Compound & Symmetry & Case & Theory & Remark & Work function Φ [eV] & expt. \\
\hline
CrMn$_{3}$Te$_{4}$ (chromium manganese telluride) & P$\bar{3}$m1 & (10$\bar{1}$0) surface, 7.1 Å film & DFT-PBEsol & not the ground state & 4.5 & - \\
CoNiO4 & P2/m & sheet, 3 layers & PBE+D3(BJ) & - & 7.7 & - \\
CoGeNiSi(001) surface & P2$_{1}$ & 13.6 Å film & DFT-PBE & - & 4.7 & - \\
costibite cobalt antimony sulfide(100) surface & - & 9.0 Å film & DFT (LDA) & - & 5.0 & - \\
CsCl-type CoFe(110) surface & - & 5.9 Å film & DFT-PBE & - & 4.6 & - \\
Zr3CN2 & P-3m1 & (10-10) surface, 11.3 Å film & DFT-PBEsol & - & 3.6 & - \\
WP2 & C2/m & (100) surface, 3.7 Å film & DFT-PBEsol & - & 4.7 & - \\
TaWS$_{4}$ (tantalum tungsten sulfide) & - & two-dimensional crystal & SCAN & - & 6.0 & - \\
CaPd2As2 & - & (100) film, about 9 Å thick (on the ordered crystal's own axes), with P for the outermost As & DFT-PBEsol & - & 4.1 & - \\
MnP-type molybdenum monoarsenide(001) surface & - & 6.4 Å film & DFT-PBE & - & 4.6 & - \\
TiW & Cmmm & (010) surface, 4.5 Å film & DFT-PBEsol & - & 4.7 & - \\
titanium monosilicide(100) surface & Cmmm & 9.1 Å film & WC & - & 3.7 & - \\
antimony & - & slab model of the (0001) surface, about 15 Å thick & AM05 & - & 4.1 & - \\
W$_{2}$MoSi$_{6}$ (tungsten molybdenum silicide) & Fmmm & (100) surface, 4.5 Å film & DFT-r2SCAN & - & 4.5 & - \\
potassium phosphide(10$\bar{1}$0) surface & P6$_{3}$/mmc & 9.9 Å film & DFT-PBEsol & - & 2.0 & - \\
Pd2BiSb & P-6m2 & (11-20) surface, 4.2 Å film & PW91 & - & 3.9 & - \\
LiNbO2 & P63/mmc & (11-20) surface, 4.3 Å film & DFT-PBEsol & - & 3.0 & - \\
LiAl & - & (110) film, about 11 Å thick & DFT (LDA) & - & 4.2 & - \\
Fe$_{3}$Ge (iron germanide) & - & slab model of the (111) surface, about 8 Å thick, with Ni for the outermost Fe & DFT-PBE & - & 4.7 & - \\
SnSe2 & P6222 & (11-20) surface, 10.0 Å film & DFT-PBE & - & 5.1 & SnSe2 (1T (CdI2-type), P-3m1): work function = 5.35 eV (film, (001) face, UPS) \\
graphite (carbon) & P6$_{3}$/mmc & two-dimensional crystal, 3 layers & DFT (LDA) & doubtful & 4.5 & C (graphene, P63/mmc): work function = 4.5 eV (monolayer, UPS) \\
Mg2PtSi & - & (10-10) film, about 7 Å thick (on the ordered crystal's own axes) & DFT-PBEsol & - & 3.7 & - \\
MoS$_{2}$Te$_{2}$W & - & two-dimensional crystal & DFT-PBE & - & 4.8 & - \\
CsCl-type AgSc(110) surface & - & 12.2 Å film & r2SCAN+rVV10 & - & 3.8 & - \\
Au-Ag-Sn compound AuAgSn$_{2}$ & - & slab model of the (10$\bar{1}$0) surface, about 7 Å thick & PBE+D3 & - & 4.2 & - \\
ε-FeSi-type nickel monosilicide(001) surface & - & 8.9 Å film & RPBE & - & 4.5 & NiSi (Pnma): work function = 4.82 eV \\
Ir-Pt compound IrPt & Pmmn & (010) surface, 7.7 Å film & DFT-PBEsol & - & 5.7 & - \\
Y2PtZn & P4/mmm & (110) surface, 7.5 Å film & DFT-PBE & - & 3.4 & - \\
alpha-MoSi2 & I4/mmm & (001) surface, 15.7 Å film & DFT-PBE & - & 4.5 & MoSi2 (I4/mmm): work function = 4.73 eV \\
Ta-Mo compound TaMo & Cmmm & (100) surface, 6.4 Å film & DFT-PBEsol & - & 4.0 & - \\
Ta$_{2}$Se (tantalum selenide) & P4/nmm & (100) surface, 8.4 Å film & RPBE & - & 3.6 & - \\
L10 GaMn(110) surface & - & 11.5 Å film & DFT-PBE & - & 4.5 & - \\